Calculated properties

## Ta-Nb-Fe compound Ta₃Nb₂Fe [#65], spin polarization neglected
DFT (r2SCAN) results
DOS within ~0.4 eV of EF: 0.885 states/eV per atom
energy relative to the ferromagnetically initialized state: 171.4 meV per Fe atom

## K₂SrTa₂O₇ (potassium strontium tantalum oxide) [#139]
DFT (r2SCAN) results
cell volume per atom: 14.4 Å^3/atom
observed: volume 14.42 Å³/atom (diffraction)

## Fe-Ga-Al compound Fe₅GaAl₂ [#123]
TM results
remark: doubtful: it includes the strain energy of another functional's geometry
E_form: -0.19 eV atom⁻¹

## KBaHgBi [F-43m]
hybrid DFT (HSE06) results
cell volume per atom: 37.7 Å^3/atom

## Ag2Zn2AlGaTe6 [P1]
PET-OMAD-S+D3(BJ) (machine-learned potential) results
bulk modulus K: 53 GPa

## C6H9NO4S [P21/c]
GW (G₀W₀@PBE) results
computed band gap: 6.10 eV

## SnReS₄ (tin rhenium sulfide) [#12], at 2 GPa
HISS results
highest spin moment of any atom: 1.978 μB

## Au-Ag compound AuAg [#166]
DFT (PBEsol) results
speed of sound (longitudinal, polycrystalline): 3.552 km s⁻¹
transverse wave speed cT in a polycrystalline solid: 1.461 km s⁻¹
Debye temperature from elastic wave velocities: 192.3 K

## Hf1 S8 Se2 Sn4 [#12]
PET-OMat-S+D3(BJ) (machine-learned potential) results
E_form: -0.70 eV atom⁻¹

## SC16 GaAs, +2.4% equibiaxial strain in (001)
GAM results
cell volume per atom: 24.2 Å^3/atom
observed: unstrained GaAs (F-43m): volume 22.59 Å³/atom (diffraction)

## KYS₂ (potassium yttrium sulfide) [#166]
TASK results
mh* (harmonic average over directions): 0.668 m_e

## I1 O1 Sb1 [#129]
mTASK results
median optical transition energy: 5.543 eV

## CaZrN₂ (calcium zirconium nitride) [#74]
DFT (r2SCAN) results
E_form: -1.63 eV atom⁻¹

## Hg4 Mg3 Se2 Te5 [#160], -1.6% [0001] uniaxial strain
DFT (r2SCAN) results
cell volume per atom: 32.4 Å^3/atom

## Ti-Pd-Sn compound Ti₆PdSn [#148]
optB88-vdW results
computed band gap: 0.00 eV

## Cr-Fe-Ga compound Cr₃Fe₃Ga₂ [#47]
MACE-MPA-0 (machine-learned potential) results
E_form: 0.05 eV atom⁻¹

## C₆H₈Cl₂N₂Pd [#13], -1% equibiaxial strain in (010)
rVV10 results
mh* (harmonic average over directions): 1.091 m_e
strain energy: 0.315 meV atom⁻¹
mean biaxial stress (tension positive): -0.483 GPa

## ZrVSi2O7 [C2], spins alternating (010) planes
hybrid DFT (HSE06) results
magnetic moment: 0.00 Bohr magnetons per atom

## BC8 Si, -1.5% [110] uniaxial strain
hybrid DFT (HSE06) results
strain energy: 2.241 meV atom⁻¹
uniaxial stress (tension positive): -2.699 GPa

## Li₂MnZrSe₄ (lithium manganese zirconium selenide) [#10], AFM, alternating (100) planes
DFT (PBEsol) results
computed band gap: 0.00 eV

## Ba₂CuCl₆ (barium copper chloride) [#139]
OFR2 results
E_form: -2.02 eV atom⁻¹

## Ba-In compound Ba₂In [#189]
DFT (PBEsol) results
remark: doubtful
DOS within ~0.2 eV of EF: 1.200 states/eV per atom

## LiY₂RuO₆ (lithium yttrium ruthenium oxide) [#12]
PET-OMat-S+D3(BJ) (machine-learned potential) results
cell volume per atom: 11.3 Å^3/atom

## LaSmRh₄Si₄ (lanthanum samarium rhodium silicide) [#65], -0.5% equibiaxial strain in (010)
DFT (PBEsol) results
d_max from Rh to its first coordination shell: 2.387 Å
out-of-plane strain ε⊥ for the (010) orientation: 0.450 %